Computed values

| crystal | space group | case | method | remark | result | expt. |
|---|---|---|---|---|---|---|
| Zr3PtGa5 | P-62m | - | DFT-PBEsol | - | electronic density of states near the Fermi level (within about 0.2 eV) 0.551 states/eV per atom | - |
| CaOsCoC2 | I-4m2 | - | DFT-r2SCAN | - | C33 176.2 GPa; C44 8.87 GPa; ν (Hill average) 0.349 | - |
| trigonal Hf2SnS5Se | P3m1 | (0001) biaxial strain, ε = -3% | PET-OMat-S+D3(BJ) (machine-learned potential) | - | volume per atom 21.4 Å³/atom | - |
| tetragonal Hf2Zr6ON | I4/mmm | - | SevenNet-l3i5 (machine-learned potential) | - | volume per atom 19.0 Å³/atom | - |
| PtPdAgGa | P4mm | - | PET-OMAD-S (machine-learned potential) | - | C44 69.10 GPa; ν (Hill average) 0.347; longitudinal sound velocity v_l (polycrystalline) 4.197 km s⁻¹; transverse elastic wave velocity in the polycrystal 2.031 km s⁻¹; elastic Debye temperature θ_D 275.8 K | - |
| rhombohedral Sc3Sn2N4 | R-3m | - | N12 | - | electronic density of states near the Fermi level (within about 0.2 eV) 0.289 states/eV per atom | - |
| tetragonal Ti3Co2Cu | P4/mmm | +0.75% [001]/[100] shear strain | DFT-r2SCAN | - | electronic density of states near the Fermi level (within about 0.2 eV) 1.161 states/eV per atom; E(ε) − E(0) 0.129 meV per atom; shearing stress 0.416 GPa | - |
| tetragonal Mn2CoPd9 | I4/mmm | ordering with I4/mmm symmetry, 67% of pairs unlike | DFT-PBEsol | - | electronic density of states near the Fermi level (within about 0.4 eV) 1.040 states/eV per atom; spin polarization near E_F -19.94 %; largest atomic spin magnetic moment 3.821 μ_B; energy relative to the ordered P4/mmm structure 0.106 meV per atom | - |
| C4H16Cl6N2Pt | Immm | at 2 GPa | HSE06+D3 | - | theoretical min. direct gap 3.629 eV | - |
| monoclinic W2Mo2Se3Te5 | Cm | - | mTASK | - | theoretical min. direct gap 1.078 eV | - |
| tetragonal TiNbPb2As2 | P4mm | - | HSEsol | - | electronic density of states near the Fermi level (within about 0.2 eV) 0.259 states/eV per atom | - |
| monoclinic Na2UO3 | C2/m | - | DFT-PBEsol | - | net spin moment 0.33 μ_B/atom | - |
| monoclinic SnSc2Se2Te2 | C2 | C2 ordered phase | DFT-PBEsol | - | heat of formation -1.01 eV per atom | - |
| monoclinic Ni2Cu | P2/m | - | DFT-r2SCAN | - | electronic density of states near the Fermi level (within about 0.2 eV) 0.902 states/eV per atom; spin polarization near E_F -64.19 %; largest atomic spin magnetic moment 0.686 μ_B | - |
| trigonal NaCrS2 | P-3m1 | in the unit cell of NaRhS2 | LC-ωPBE | - | largest atomic spin magnetic moment 3.007 μ_B | unstrained NaCrS2 (O3-type layered, rhombohedral, R-3m): ordered moment = 3 μB (for Cr, quoted experimental value) |
| tetragonal Rb2CsNbO4 | I-42m | - | DFT-PBEsol | without LO-TO splitting | ω_max(Γ) 783 cm⁻¹ | - |
| rhombohedral SrZrF6 | R-3 | - | DFT-r2SCAN | - | volume per atom 21.7 Å³/atom | - |
| L12 VPd3 | - | under biaxial strain of +1% in the (001) plane, other dimensions fixed | DFT-r2SCAN | - | net spin moment 0.35 μ_B/atom | - |
| Ir3In4 | R-3m | - | DFT-r2SCAN | - | volume per atom 18.5 Å³/atom | - |
| tetragonal Pt7Co | I4/mmm | - | DFT (LDA) | not the ground state | electronic density of states near the Fermi level (within about 0.4 eV) 1.472 states/eV per atom; largest atomic spin magnetic moment 1.952 μ_B | - |
| orthorhombic RuW3Ni2Ag2Al8 | Fmmm | in the unit cell of RuW3Ni2Cu2Al8 | DFT-PBEsol | - | elastic Debye temperature θ_D 411.4 K | - |
| rhombohedral Cd7ZnSeTe7 | R3m | (0001) biaxial strain, ε = -1% | MACE-MPA-0 (machine-learned potential) | - | E(ε) − E(0) 1.472 meV per atom; average in-plane stress (σ_xx + σ_yy)/2 (tensile > 0) -0.681 GPa | - |
| Al4InP2Sb3 | Imm2 | - | WC | - | m_e* 0.38 m_0 | - |
| monoclinic Bi2AlS4I | C2/m | - | SCAN | - | theoretical min. direct gap 1.591 eV | - |